{"formula": "SbB5N6", "sg": "P-6m2", "xc": "PBE+D3(BJ)", "density [g/cm³]": 3.265, "mean distance to the nearest neighbour [Å]": 1.645, "lattice constant a [Å]": 2.848, "lattice constant c [Å]": 18.81, "mean distance from the Sb site to its 3 nearest neighbours [Å]": 1.644}
{"formula": "Ni3Au", "sg": "Imm2", "case": "+1% biaxial strain in the (010) plane", "xc": "GGA-PBEsol", "volume [Å³/atom]": 12.3}
{"formula": "PtNi3Ge4", "sg": "Pm", "xc": "MACE-MPA-0 (machine-learned potential)", "formation energy [eV/atom]": -0.34}
{"formula": "ordered CaTi0.5Zr0.5O3", "sg": "P4/mmm", "case": "at 8 GPa", "xc": "mBJ", "remark": "doubtful", "hole mass (harmonic mean over directions) [m_e]": 1.536}
{"formula": "Fe2Co3Pt3", "sg": "P-4m2", "xc": "PET-OMat-S (machine-learned potential)", "lowest optical phonon at the zone centre (negative if imaginary) [cm⁻¹]": 94.35}
{"formula": "YAg5", "sg": "P6/mmm", "xc": "AM05", "density of states at the Fermi level [states/eV per atom]": 0.488}
{"formula": "rutile TiO2", "sg": "P42/mnm", "case": "+1% biaxial strain in the (001) plane, other dimensions held", "xc": "HSE", "calculated smallest direct gap [eV]": 3.373, "expt.": "unstrained TiO2 (rutile, P42/mnm): smallest direct gap 3.2 eV"}
{"formula": "WTe2", "case": "2D sheet, +1.6% uniaxial strain in its plane, at right angles to a shortest lattice vector, other dimensions held", "xc": "GGA-PBE", "energy relative to the unstrained cell [meV/atom]": 2.569, "uniaxial stress, positive in tension [N/m]": 1.358}
{"formula": "Ga2AlBN4", "sg": "Pm", "xc": "GGA-PBEsol", "volume [Å³/atom]": 9.6}
{"formula": "PtNiSi2", "sg": "Pmn2_1", "case": "-1.6% biaxial strain in the (001) plane", "xc": "PET-OMat-S (machine-learned potential)", "energy relative to the unstrained cell [meV/atom]": 5.747, "mean in-plane stress, positive in tension [GPa]": -4.203}
{"formula": "LaLuScAlO6", "sg": "R3", "xc": "MACE-MPA-0 (machine-learned potential)", "shear modulus (Hill average) [GPa]": 62.12, "Young's modulus (Hill average) [GPa]": 159.2, "elastic constant C11 [GPa]": 262.1, "elastic constant C12 [GPa]": 101.2, "elastic constant C13 [GPa]": 58.99, "elastic constant C33 [GPa]": 168.6}
{"formula": "alpha-quartz GeO2", "xc": "revPBE+D3(BJ)", "calculated smallest direct gap [eV]": 3.670, "expt.": "band gap 6.6 eV (hexagonal, quartz type)"}
{"formula": "ordered W0.5Mo0.5Ru3", "sg": "P-6m2", "case": "+3% biaxial strain in the (0001) plane, other dimensions held", "xc": "GGA-PBEsol", "density of states within about 0.2 eV of the Fermi level [states/eV per atom]": 1.072, "energy relative to the unstrained cell [meV/atom]": 55.35, "mean in-plane stress, positive in tension [GPa]": 19.54}
{"formula": "ordered Cd0.25Zn0.75S", "sg": "Amm2", "xc": "HSE06@PBE", "calculated smallest direct gap [eV]": 2.927, "expt.": "Cd0.25Zn0.75S (alloy, P63mc): band gap 3.2 eV (film, optical absorption)"}
{"formula": "ordered Hf0.4Ti0.6N", "sg": "Immm", "xc": "LDA", "remark": "doubtful: it includes the strain energy of another functional's geometry", "formation energy [eV/atom]": -2.16}
{"formula": "BiSbI6", "sg": "R3", "xc": "PBE+D3(BJ)", "mean electron effective mass [m_e]": 0.50}
{"formula": "WTi3O8", "sg": "P2/m", "case": "at 7.5 GPa", "xc": "GGA-PBE", "density of states within about 0.4 eV of the Fermi level [states/eV per atom]": 0.382}
{"formula": "ordered In0.75Ga0.25P", "sg": "P-43m", "case": "-2.4% biaxial strain in the (111) plane", "xc": "SevenNet-l3i5 (machine-learned potential)", "energy relative to the unstrained cell [meV/atom]": 12.03, "mean in-plane stress, positive in tension [GPa]": -3.238}
{"formula": "CdZn2O3", "sg": "Cm", "xc": "vdW-DF-C09", "formation energy [eV/atom]": -1.46}
{"formula": "CsCl-type CsBr", "xc": "GGA-PBE", "lattice constant a [Å]": 4.392, "density [g/cm³]": 4.171, "mean distance to the nearest neighbour [Å]": 3.804, "expt.": "a = 4.29 Å (cubic CsCl type, quoted experimental value), density 4.44 g/cm³ (Tl-activated scintillator)"}
{"formula": "La2Ge", "sg": "P6_3/mmc", "xc": "PBEsol+SOC", "density of states within about 0.2 eV of the Fermi level [states/eV per atom]": 1.488}
{"formula": "Pt2ZnCoO4", "sg": "P2/m", "xc": "PBE+rVV10L", "remark": "doubtful: the average over energy may be far from the value at the Fermi level itself, and can even change the other way", "density of states within about 0.2 eV of the Fermi level [states/eV per atom]": 0.591}
{"formula": "fluorite CdF2", "sg": "Fm-3m", "case": "at 4.5 GPa", "xc": "LDA", "calculated band gap [eV]": 3.13, "expt.": "CdF2 (cubic fluorite, Fm-3m) at ambient pressure: band gap 8.0 eV"}
{"formula": "TiTa5Al2C4", "sg": "P3m1", "case": "-1.6% uniaxial strain along [11-20]", "xc": "LDA", "mean transverse strain [%]": 0.374}
{"formula": "Ga3PSb2", "sg": "Imm2", "xc": "GGA-PBEsol", "formation energy [eV/atom]": -0.18}
{"formula": "SrVN2", "sg": "P4/nmm", "case": "at 20 GPa", "xc": "r²SCAN", "lattice constant a [Å]": 3.697, "lattice constant c [Å]": 7.163, "density [g/cm³]": 5.650, "mean distance to the nearest neighbour [Å]": 1.967, "mean distance from the V site to its 5 nearest neighbours [Å]": 1.903}
{"formula": "ZnSeO4", "sg": "F-43m", "xc": "GGA-PBE", "volume [Å³/atom]": 17.3}
{"formula": "Cu2AuSb", "sg": "F-43m", "xc": "r²SCAN", "formation energy [eV/atom]": 0.24}
{"formula": "Sc4Sb2O", "sg": "I4/mmm", "xc": "MACE-MPA-0 (machine-learned potential)", "volume [Å³/atom]": 20.0}
{"formula": "LiAgSiSe3", "sg": "Cc", "case": "at 6 GPa", "xc": "GGA-PBEsol", "density [g/cm³]": 5.518, "mean distance to the nearest neighbour [Å]": 2.352, "mean distance from the Si site to its 3 nearest neighbours [Å]": 2.272}
{"formula": "ordered Sn0.75Ge0.25O", "sg": "Cm", "xc": "rev-vdW-DF2", "formation energy [eV/atom]": -1.39}
{"formula": "kieserite-type H2CoSeO5", "case": "-3% biaxial strain in the (001) plane", "xc": "GGA-PBE", "calculated band gap [eV]": 0.45}